Simulation summary

GdTiMoO6 (#26) by r2SCAN+U (remark: without LO-TO splitting) → highest-frequency Γ mode without LO–TO splitting 868 cm⁻¹
Ti7GeO16 (#47) by HSE (remark: without LO-TO splitting) → highest-frequency Γ mode without LO–TO splitting 834 cm⁻¹
CaFe3Ti4O12 (#146) by r2SCAN+U (remark: without LO-TO splitting) → highest-frequency Γ mode without LO–TO splitting 751 cm⁻¹
MgWO4 (#12) by r2SCANh (remark: without LO-TO splitting) → highest-frequency Γ mode without LO–TO splitting 1037 cm⁻¹ [experimental value: MgWO4 (P2/c): highest zone-centre phonon = 917 cm⁻¹ (Raman spectroscopy)]
Na2Si2O5 (#80) by r²SCAN (remark: without LO-TO splitting) → highest-frequency Γ mode without LO–TO splitting 1100 cm⁻¹
Na2BiSbSe4 (#14) by r²SCAN (remark: without LO-TO splitting) → highest-frequency Γ mode without LO–TO splitting 199 cm⁻¹
NaLiSn2Br3Cl3 (#146) by r2SCAN+rVV10 (remark: without LO-TO splitting) → highest-frequency Γ mode without LO–TO splitting 272 cm⁻¹
Hg3AlSn2F9 (C2/m) by B3LYP (remark: without LO-TO splitting) → highest-frequency Γ mode without LO–TO splitting 553 cm⁻¹
Ba4Zr3TiO12 (I4mm) by r2SCANh (remark: without LO-TO splitting) → highest-frequency Γ mode without LO–TO splitting 804 cm⁻¹
KLuMo2O8 (Pbcn) by r²SCAN (remark: without LO-TO splitting) → highest-frequency Γ mode without LO–TO splitting 972 cm⁻¹
chalcopyrite ZnGeP2 (#122) by r2SCANh (remark: without LO-TO splitting) → highest-frequency Γ mode without LO–TO splitting 402 cm⁻¹ [experimental value: highest zone-centre phonon = 399 cm⁻¹ (optical phonon spectroscopy)]
BaIn4Se7 (#7) by HSEsol (remark: without LO-TO splitting) → highest-frequency Γ mode without LO–TO splitting 251 cm⁻¹